Q: What does DFT-PBE give for dolomite CaMgC2O6 (space group No. 148)?
A: The orientation-averaged shear modulus G is 43.1 GPa, the effective isotropic Young modulus Y is 111 GPa, the orientation-averaged Poisson's ratio is 0.288, the C11 is 188 GPa, the C12 is 63.9 GPa and the C13 is 53.0 GPa.
In the lab, CaMgC2O6 (R-3) shows a shear modulus of 45 GPa (dolomite, isotropic polycrystalline average), a Young's modulus of 116.6 GPa (dolomite), a Poisson's ratio of 0.292 (trigonal, 298 K, Hill average of single-crystal stiffnesses, ultrasonic pulse), a C11 of 206 GPa (Brillouin scattering), a C12 of 71 GPa (dolomite) and a C13 of 57.4 GPa (dolomite).

Task: estimate the DFT-PBEsol result for trirutile ZnSb2O6.
Answer: E_form -1.5 eV/atom

Q: What does BEEF-vdW give for hexagonal Pd2Si?
A: The volume is 15 Å³/atom.
Measurements on it find a volume of 13.94 Å³/atom (diffraction).

Q: What does G0W0@PBE give for A-type Pr2O3 (space group P-3m1) (on the r2SCAN structure) (remark: 4f levels left out)?
A: The calculated band-gap energy is 5.5 eV.
Measurements on it find a band gap of 3.9 eV (single crystal, optical absorption edge).

Task: estimate the r²SCAN+D3 result for rock salt SrSe.
Answer: unit cell dimension a 6.237 Å
In experiments on it, a = 6.23 Å (cF8).

Q: What does vdW-DF2 give for sillenite Bi12GeO20?
A: The orientation-averaged shear modulus G is 26.6 GPa, the effective isotropic Young modulus Y is 67.5 GPa, the orientation-averaged Poisson's ratio is 0.269, the C11 is 99.4 GPa, the C12 is 23.2 GPa and the C13 is 23.2 GPa.
Experimentally, Bi12GeO20 (I23) has a shear modulus of 32 GPa, a Young's modulus of 82 GPa, a Poisson's ratio of 0.28, a C11 of 128 GPa (single crystal, 300 K) and a C12 of 30.5 GPa (point group 23, single crystal).

Task: estimate the AFQMC, under hydrostatic pressure result for tetragonal GeO2 (on the r2SCAN structure) (remark: in a supercell of 12 atoms, carried to the infinite crystal by the RPA).
Answer: B_0 259 GPa
In experiments on it, the bulk modulus is 259 GPa (single crystal, ultrasonics).

Task: estimate the DFT-HSE06 result for scheelite ZrGeO4.
Answer: orientation-averaged shear modulus G 99.1 GPa, effective isotropic Young modulus Y 260 GPa, orientation-averaged Poisson's ratio 0.312, C11 430 GPa, C12 182 GPa and C13 140 GPa

Q: What does DFT-r2SCAN give for Na3Li(SO4)2·6H2O (space group No. 161)?
A: The volume is 9 Å³/atom.

Task: estimate the DFT-PBEsol result for rock salt EuSe.
Answer: volume 26 Å³/atom
Experimentally, it has a volume of 29.66 Å³/atom (diffraction).

Q: What does HSEsol give for 2H-MoSe2 (space group P63/mmc)?
A: The volume is 20 Å³/atom.

Q: What does vdW-DF3-opt2 give for ScCl3 (space group No. 148)?
A: The E_form is -2.3 eV/atom.
In the lab, it shows a formation enthalpy of -925.1 kJ/mol (298 K).

Task: estimate the DFT-PBEsol result for CsTmCdTe3 (space group Cmcm).
Answer: E_form -1.0 eV/atom

Q: What does r²SCAN0 give for Gd2Ba3P4S16 (space group No. 60) (on the r2SCAN structure)?
A: The calculated band-gap energy is 4.3 eV.

Task: estimate the B3LYP result for monoclinic GaTe (remark: it relaxed far from the starting structure).
Answer: volume 48 Å³/atom
In experiments on it, the volume is 29.94 Å³/atom (diffraction).

Task: estimate the DFT-r2SCAN result for A15 V3Ir (space group Pm-3n).
Answer: unit cell dimension a 4.756 Å
Measurements on it find a = 4.788 Å (experimental value quoted from ICSD 104591).

Q: What does B3LYP give for tetragonal KN3?
A: The unit cell dimension a is 6.211 Å and the c lattice constant is 7.241 Å.
Measurements on KN3 (I4/mcm) find a = 6.09, c = 7.056 Å (tetragonal, 298 K).

Task: estimate the revPBE+D3 result for In3Gd (space group No. 221).
Answer: unit cell dimension a 4.576 Å
Measurements on In3Gd (Pm-3m) find a = 4.606 Å (powder, 297 K, X-ray diffraction).

Q: What does r²SCAN+rVV10 give for BaY2ZnO5 (space group Pnma)?
A: The E_form is -3.2 eV/atom.

Task: estimate the HSE06 with spin-orbit coupling result for K3B6O10Br (space group R3m) (on the r2SCAN structure).
Answer: calculated direct band gap 6.52 eV

Task: estimate the rVV10 result for hcp Cd (space group P63/mmc).
Answer: longitudinal sound speed 2.50 km s⁻¹, shear wave velocity 0.981 km s⁻¹ and Debye temp. 115 K
When it is measured, the longitudinal speed of sound is 2.78 km/s (bulk (plate) velocity), the transverse speed of sound is 1.5 km/s (293 K, isotropic solid) and the Debye temperature is 172 K (calorimetric, specific heat).

Q: What does DFT-r2SCAN give for chalcopyrite GaAgSe2?
A: The C33 is 66.7 GPa, the C44 is 20.6 GPa and the C66 is 27.0 GPa.
As measured, GaAgSe2 (I-42d) has a C33 of 70.7 GPa (inelastic neutron scattering), a C44 of 21.2 GPa (inelastic neutron scattering) and a C66 of 24.7 GPa (inelastic neutron scattering).

Q: What does vdW-DF3-opt2 give for magnesite (MgCO3)?
A: The unit cell dimension a is 4.657 Å and the c lattice constant is 14.940 Å.
Experimentally, it has a = 4.663, c = 15.015 Å (magnesite).

Task: estimate the vdW-DF-cx result for hexagonal WC.
Answer: orientation-averaged shear modulus G 292 GPa, effective isotropic Young modulus Y 705 GPa, orientation-averaged Poisson's ratio 0.209, C11 726 GPa, C12 244 GPa and C13 185 GPa
In the lab, it shows a shear modulus of 304 GPa (polycrystal, ultrasonic velocities to 14 GPa), a Young's modulus of 700 GPa (approximate), a Poisson's ratio of 0.22 (298 K), a C11 of 720 GPa (single crystal), a C12 of 254 GPa (single crystal, ultrasonic pulse-echo) and a C13 of 267 GPa (single crystal).